Calculated properties

rhombohedral aluminum carbide, ε_biax = -1.6% in the (0001) plane by LDA => theoretical band gap 1.25 eV; vs experiment: unstrained Al4C3 (R-3m): band gap 3.0 eV (approximate value)
lithium zirconium nitride (Li₂ZrN₂) [P3̄m1, #164], ε_biax = -0.8% in the (0001) plane by r2SCAN => mean electron effective mass 0.73 m_e
intermetallic LiPtAl₂ [Fm3̄m, #225] by LDA => lowest optical phonon at the zone centre (negative if imaginary) 198.4 cm⁻¹
rhombohedral potassium niobate by PET-OMAD-S (machine-learned potential) => volume 12.9 Å³/atom; vs experiment: KNbO3 (P4mm): volume 12.98 Å³/atom (diffraction)
GaBP₂ [P3m1, #156], ε_biax = +2% in the (0001) plane by PBEsol+D3 => energy relative to the unstrained cell 9.378 meV/atom, mean in-plane stress, positive in tension 4.681 GPa
Zr2TaHfN4 [P-6m2], on the lattice of Zr2TaNbN4 by PBEsol => resistivity from phonons at 300 K (in the basal plane) 51.64 μΩ cm, resistivity from phonons at 300 K (along c) 14.30 μΩ cm, electron-phonon coupling constant λ 0.622, electrons' mean free path at 300 K 5.370 nm
rutile SnO2 [P42/mnm], -1.5% biaxial strain in the (001) plane by PBEsol => volume 12.0 Å³/atom; vs experiment: unstrained SnO2 (P42/mnm): volume 11.92 Å³/atom (diffraction)
intermetallic RhNiAg₂ [P4/mmm, #123] by PBEsol => bulk modulus 171 GPa
zinc-blende lithium iodide by PBEsol+SOC (remark: doubtful: it includes the strain energy of another functional's geometry) => formation energy -1.35 eV/atom; vs experiment: LiI (cubic, Fm-3m): formation enthalpy -270.3 kJ/mol, or -1.401 eV/atom (298 K)
rock-salt silver chloride, initialized in the P21/m phase by PBEsol => volume 20.2 Å³/atom; vs experiment: volume 21.33 Å³/atom (diffraction)
MgAu [P4/nmm] by SCAN => volume 17.9 Å³/atom; vs experiment: MgAu (Pm-3m): volume 17.48 Å³/atom (diffraction)
intermetallic NbAgCuAl [P4mm, #99] by PBEsol => density of states within about 0.2 eV of the Fermi level 0.300 states/eV per atom, mean Fermi velocity 6.443 10⁵ m/s, shear modulus (Hill average) 66.15 GPa, Young's modulus (Hill average) 173.1 GPa, elastic constant C11 242.3 GPa, elastic constant C12 96.39 GPa